formula; symmetry; functional; result; experiment
Ca₂MnIrO₆; No. 11; HSE06; "highest Mn on-site moment magnitude within atom-centered spheres 3.34 Bohr magnetons; highest Ir on-site moment magnitude within atom-centered spheres 0.82 Bohr magnetons; highest O on-site moment magnitude within atom-centered spheres 0.21 Bohr magnetons"; -
Sr₃CoRu₂O₉; No. 164; HSE06; "highest Co on-site moment magnitude within atom-centered spheres 2.64 Bohr magnetons; highest Ru on-site moment magnitude within atom-centered spheres 1.56 Bohr magnetons; highest O on-site moment magnitude within atom-centered spheres 0.18 Bohr magnetons"; -
CrMoF₅; No. 14; HSE06; "highest Cr on-site moment magnitude within atom-centered spheres 3.08 Bohr magnetons; highest Mo on-site moment magnitude within atom-centered spheres 1.68 Bohr magnetons"; -
Cs2CrCl2F4; I4/mmm; HSE06; highest Cr on-site moment magnitude within atom-centered spheres 1.64 Bohr magnetons; -
Ti₂At₃Cl₃; No. 189; HSE06; highest Ti on-site moment magnitude within atom-centered spheres 0.72 Bohr magnetons; -
GaHfMoO₆; No. 102; HSE06; highest Mo on-site moment magnitude within atom-centered spheres 0.53 Bohr magnetons; -
Cs₂KVF₆; No. 166; HSE06; highest V on-site moment magnitude within atom-centered spheres 1.55 Bohr magnetons; -
perovskite SrVO₃; -; HSE06; highest V on-site moment magnitude within atom-centered spheres 0.80 Bohr magnetons; -
TlSrTiCl₆; No. 9; HSE06; highest Ti on-site moment magnitude within atom-centered spheres 0.82 Bohr magnetons; -
Sr₄FeSbO₈; No. 65; HSE06; "highest Fe on-site moment magnitude within atom-centered spheres 4.03 Bohr magnetons; highest O on-site moment magnitude within atom-centered spheres 0.13 Bohr magnetons"; -
Cs₂Cu₃SnF₁₂; No. 14; HSE06; highest Cu on-site moment magnitude within atom-centered spheres 0.82 Bohr magnetons; ordered moment 0.52 μB (monoclinic low-temperature phase, for Cu, 10 K, neutron powder diffraction)
MnInF₅; No. 15; HSE06; highest Mn on-site moment magnitude within atom-centered spheres 4.18 Bohr magnetons; -